[RPBE] CuAu-ordered InGaSb2 (P-4m2): volume = 34 Å³/atom
[MACE-MPA-0 (machine-learned potential)] CaCuO2 (P4/mmm), +2.4% biaxial strain in the (001) plane: energy relative to the unstrained cell = 16.69 meV/atom, mean in-plane stress, positive in tension = 8.851 GPa
[PBEsol] Mn3GaN (Pm-3m): net moment = 0.6 μB/atom
[AM05] trigonal TaNbMo2P4 (P3m1): density of states within about 0.2 eV of the Fermi level = 0.430 states/eV per atom
[r2SCAN] La2YAl3O9 (P-3m1), +1.6% uniaxial strain along [11-20], other dimensions held: mean electron mass = 0.54 m_e
[AM05] tetragonal WSe3 (P4/ncc) (remark: doubtful: it includes the strain energy of another functional's geometry): energy of formation = -0.1 eV/atom
[LDA] orthorhombic NaLiFe2F6 (Amm2), +2% uniaxial deformation along [001]: largest spin moment on one atom = 3.638 μB
[PBE0@PBE] MoSe2, 2D slab: electron affinity = 3.0 eV
[revPBE] tetragonal BaHfO2S (P4mm) (remark: doubtful: it includes the strain energy of another functional's geometry): energy of formation = -2.8 eV/atom
[PBEsol] MnFePtPd5 (Pmmm) (remark: doubtful): energy of formation = -0.2 eV/atom
[PBEsol] tetragonal CrN (I4/mmm), ε = +2% along [001], all other strain components zero: largest spin moment on one atom = 2.194 μB, energy relative to the unstrained cell = 5.961 meV/atom, uniaxial stress, positive in tension = 11.33 GPa; vs lab value: unstrained CrN (orthorhombic antiferromagnetic, Pnma): ordered moment 2.36 μB (for Cr, neutron diffraction)
[SevenNet-0+D3(BJ) (machine-learned potential)] InS (R3m): shear modulus (Hill average) = 16.10 GPa, Young's modulus (Hill average) = 42.05 GPa, elastic constant C11 = 85.74 GPa, elastic constant C12 = 35.87 GPa, elastic constant C13 = 14.78 GPa, elastic constant C33 = 46.08 GPa